Sn₃S₂Se₄ (R3) (at 1 GPa) was studied in PET-MAD-S 1.6+D3(BJ) (machine-learned potential), where its volume per atom equals 24 Å³/atom.
Within PET-OMAD-S (machine-learned potential), CdHgMg₂Se₄ (Pmm2) is found to have a volume per atom of 27 Å³/atom.
Hg₂Zn₅S₆Se (R3m) (-2.25% biaxial strain in the (0001) plane) was studied in Stillinger-Weber (force field), where its volume per atom equals 21 Å³/atom.
Within DFT-LDA, WMoSe₂Te₂ (P3m1) (at 1.5 GPa) is found to have a volume per atom of 21 Å³/atom.
Ga₄PAs₃ (Amm2) (-1.5% biaxial strain in the (001) plane) was studied in GFN1-xTB (tight binding), where its volume per atom equals 23 Å³/atom.
Within GGA-PBE, MnP-type PdGe (Pnma) (-0.75% uniaxial strain along [001]) is found to have a volume per atom of 17 Å³/atom. As measured, unstrained PdGe (Pnma) has a volume of 15.75 Å³/atom (diffraction).
Within DFT-LDA, LaAgO2 (P63/mmc) is found to have a volume per atom of 19 Å³/atom.
WVS₂Se₂ (P6̄m2) was studied in PBE+D3(BJ), where its volume per atom equals 18 Å³/atom.